DFT results

[PBE] intermetallic Yb2NiPb (Amm2): V/N = 25.6 A^3/atom
[PBE] beryllium fluoride (BeF2) (P4_2/mmc): magnetic moment per atom = 0.00 μB per atom
[r2SCAN] lanthanum diphosphide (LaP2) (Pnma): enthalpy of formation = -1.15 eV per atom
[r2SCAN] SrCu2SiS4 (I-42m): V/N = 19.7 A^3/atom
[r2SCAN] intermetallic IrAu4Zn5 (P2/m): K0 = 138 GPa
[r2SCANh] ordered W0.5Mo0.5F3 (P4/mmm): V/N = 17.0 A^3/atom
[r2SCAN] intermetallic LuIrSn (P-62m): D_calc = 13.31 g cm⁻³, energy relative to competing phases = -88 meV atom⁻¹, atomization energy per atom = 5.79 eV per atom, electronic density of states at the Fermi level N(EF) = 0.56 per eV per atom
[RPBE] Cs2Rb2Al5F19 (P4/mmm), compare: mixture: V_RPBE = 15.80 A^3/atom, ΔEf (RPBE) = -3.197 eV per atom
[HSE06] yttrium oxyiodide (YOI) (P4/nmm): computed min. direct gap = 4.81 eV
[r2SCAN] RbRuI3 (rubidium ruthenium iodide) (P6_3/mmc): enthalpy of formation = -0.67 eV per atom
[r2SCAN] intermetallic ReGa4 (P4/mmm): site magnetic moment (max.) = 0.61 μ_B, saturation magnetic polarisation Js = 0.00 T, magnitude of the spin polarization at the Fermi level = 0.0 %, energetic preference for ferromagnetism over the lowest-lying alternative ordering = -3 meV per magnetic atom
[r2SCAN+U] γ-LiFeO2 (I41/amd): V/N = 8.9 A^3/atom
[PBE] Tl2HgSnTe4 (thallium mercury tin telluride) (I-42m): V/N = 34.5 A^3/atom; vs experimental value: volume = 31.54 Å³/atom (175 K, diffraction)
[r2SCAN+U] MgMnV4O6 (P3m1): computed min. direct gap = 1.72 eV
[r2SCAN] ordered Hf0.5Ti0.5O2 (I4_1/a): enthalpy of formation = -3.54 eV per atom; vs experimental value: HfTiO4 (orthorhombic alpha-PbO2 type, disordered, Pbcn): formation enthalpy = -2034 kJ/mol (powder, 298 K, oxide-melt solution calorimetry with tabulated oxide enthalpies)
[PBE] CoSeS (P2_13): site magnetic moment (max.) = 0.84 μ_B, saturation magnetic polarisation Js = 0.24 T, magnitude of the spin polarization at the Fermi level = 38 %, energetic preference for ferromagnetism over the lowest-lying alternative ordering = 22 meV per magnetic atom
[r2SCAN] CsPuO4 (cesium plutonium oxide) (Pmmm): magnetic moment per atom = 0.00 μB per atom
[HSE06] LiCu3HfS4 (lithium copper hafnium sulfide) (P-43m): V/N = 19.8 A^3/atom
[r2SCAN] BaNi(CO3)2 (R-3c): magnetic moment per atom = 0.00 μB per atom
[HSE06] HgZnGeS4 (I-4): computed bandgap = 2.75 eV
[r2SCAN] Ti3Cr3SiP2 (P-62m): enthalpy of formation = -0.81 eV per atom
[r2SCAN] Mn3CrO6 (manganese chromium oxide) (Ia-3): enthalpy of formation = -2.19 eV per atom
[DD-r2SCANH with spin-orbit coupling] Ba2AuO2Cl (R-3m): computed bandgap = 4.55 eV
[r2SCAN+rVV10 fit to orders, mean field] CrSeCl (Pmmn), transition: Curie: TC^MFA (total-energy mapping) = 305 K
[r2SCAN] KCu(CN)2 (C2/m): enthalpy of formation = -0.08 eV per atom
[r2SCAN] A15 Mo3Os (Pm-3n): K0 = 306 GPa
[r2SCAN] MnP-type rhodium monoarsenide: K0 = 172 GPa
[HSE06] intermetallic KInSn2 (C222_1): computed min. direct gap = 0.87 eV
[HSE06] Ca3Y2Sb4 (calcium yttrium antimonide) (P-3m1): computed min. direct gap = 0.96 eV
[PBE] ε-Au3In, no spin: D_calc = 15.46 g cm⁻³, atomization energy per atom = 2.98 eV per atom, electronic density of states at the Fermi level N(EF) = 0.32 per eV per atom
[PBE, from the elastic constants] intermetallic PaUTi (P6_3/mmc): longitudinal sound velocity vl (polycrystalline average) = 4.10 km s⁻¹, S-wave velocity VS of the polycrystalline aggregate = 2.56 km s⁻¹, Debye temperature (TD) derived from the elastic tensor = 307 K
[HSE06] TlGaO2 (thallium gallium oxide) (I-42d): computed min. direct gap = 3.49 eV